When trigonal Au7Ni2Sn2Sb (space group P-3m1) is calculated with DFT-PBEsol, the calculated band gap is 0.00 eV.
When monoclinic Hf2ReS3Se3 (space group Cm) is calculated with r²SCAN+D3(BJ), the minimum distance from S to its nearest neighbors is 2.423 angstrom and the d_max from S to its first coordination shell is 2.603 angstrom.
When CaAgBi (space group P4/nmm) is calculated with WC, the calculated band gap is 0.00 eV.
We ran SOGGA on monoclinic V2MoO8 (space group C2/m) (at p = 2 GPa) and found that its calculated band gap is 0.00 eV.
We ran HSE06+D3 on C22H16N2 (space group P21/c) and found that its mean atomic volume is 10.2 Å3/atom. In experiments on it, the volume is 10.29 Å³/atom (120 K, diffraction).
When calcium metagermanate wollastonite (space group P-1) ((001) in-plane biaxial strain of +0.8%) is calculated with DFT-PBEsol, the electron effective mass is 0.44 m0.
We ran revPBE0 on triclinic Ag2CdZn3Ga2S8 (space group P1) (at p = 2 GPa) and found that its calculated band gap is 3.55 eV.
When tetragonal CuAsSe4 (space group I41md) is calculated with DFT-HSE06 (remark: doubtful: it includes the strain energy of another functional's geometry), the relative total energy (C2/m phase taken as zero) is 158.6 meV atom⁻¹.
We ran DFT-r2SCAN on tetragonal PbTa7O9 (space group P4/mmm) and found that its mean atomic volume is 12.7 Å3/atom.
When monoclinic AgCo4Ni3 (space group C2/m) is calculated with DFT-r2SCAN, the density ρ is 9.358 g/cm³, the average nearest-neighbor distance ⟨dNN⟩ is 2.456 angstrom, the lattice constant a is 16.73 angstrom, the lattice parameter b is 2.547 angstrom, the unit-cell parameter c is 4.335 angstrom and the conventional unit cell angle β is 92.95 °.
When Al4B2N4AsP (space group Cm) is calculated with r²SCAN+D3(BJ)-ATM, the mean atomic volume is 11.3 Å3/atom.
When trigonal Fr3HBr2 (space group P-3m1) is calculated with HSEsol, the calculated min. direct gap is 3.789 eV, the G_VRH is 5.38 GPa, the Hill-averaged Young's modulus is 13.78 GPa, the elastic modulus C11 is 15.93 GPa, the elastic modulus C12 is 6.29 GPa and the elastic modulus C13 is 8.53 GPa.